How well do first-principles methods describe SrZn2As2 (P-3m1)?

Lattice constant a
- calculated, GGA-PBE: 4.261 Å
- calculated, r²SCAN: 4.218 Å
- calculated, GGA-PBEsol: 4.19 Å
- experiment: 4.223 Å (powder X-ray diffraction)

Lattice constant c
- calculated, GGA-PBEsol: 7.192 Å
- calculated, GGA-PBE: 7.312 Å
- calculated, r²SCAN: 7.28 Å
- experiment: 7.268 Å (powder X-ray diffraction)